First-principles data

Formula; Symmetry; Case; lab value; Method; Remark; Result
C13H6S12; #2; at a pressure of 0.5 GPa; -; WC; -; mean electron effective mass 2.38 electron masses
ZnHgSi2P4; #82; -; -; r2SCAN meta-GGA; doubtful; mean electron effective mass 0.34 electron masses
UFeSe3; #63; -; -; DFT-LDA; -; net magnetic moment 0.40 μB per atom
In2BAl2P5; #119; -; -; r2SCAN meta-GGA; -; mean electron effective mass 0.38 electron masses
Al3In3P2Bi3Sb; #25; -; -; PET-OMAD-S (machine-learned potential); -; volume 29.7 Å³ per atom
PtFe; #166; -; PtFe (L1_0, P4/mmm): Debye temperature = 340 K (correlated Debye model); r2SCAN meta-GGA; -; "longitudinal speed of sound in a polycrystal 4.704 km/s; transverse speed of sound in a polycrystal 2.376 km/s; elastic Debye temperature 329.1 K"
C4Cl4S3; P-1; -; -; G0W0+BSE; -; binding energy of the lowest direct exciton 2.070 eV
SrNbNO2; Ima2; -; SrNbNO2 (alloy, I4/mcm): band gap = 1.9 eV (optical absorption edge); DFT (PBEsol); -; calculated band gap 1.34 eV
TaNb4MoC3; #8; -; -; SevenNet-0 (machine-learned potential); -; lowest optical phonon at the zone centre (negative if imaginary) 104.9 cm⁻¹
Pu4SeS3; #221; (001) in-plane biaxial strain of +0.8%; -; PBEsol+SOC; -; "density of states within about 0.2 eV of the Fermi level 3.037 states/eV per atom; largest spin moment on one atom 4.784 μB; largest orbital moment on one atom, in size 2.170 μB"
SnTiSe2Te2; #156; at a pressure of 1.5 GPa; -; HSE06 hybrid DFT; -; calculated band gap 0.00 eV
PbGeSeO6; #149; -; -; MACE-MPA-0 (machine-learned potential); -; "elastic constant C44 36.41 GPa; Poisson's ratio (Hill average) 0.298; longitudinal speed of sound in a polycrystal 5.130 km/s; transverse speed of sound in a polycrystal 2.750 km/s; elastic Debye temperature 385.6 K"
Sr2LuFeO6; #225; -; -; MACE-MPA-0 (machine-learned potential); not the ground state; volume 13.3 Å³ per atom
Mn23C6; #225; -; -; DFT (PBEsol); doubtful; "density of states within about 0.4 eV of the Fermi level 1.107 states/eV per atom; spin polarisation near the Fermi level 7.10 %; largest spin moment on one atom 1.833 μB"
HfTi3MoTe10; #156; -; -; rev-vdW-DF2; -; density of states within about 0.4 eV of the Fermi level 0.567 states/eV per atom
In4Al3N2Sb5; #160; -; -; TASK; -; density of states within about 0.4 eV of the Fermi level 0.086 states/eV per atom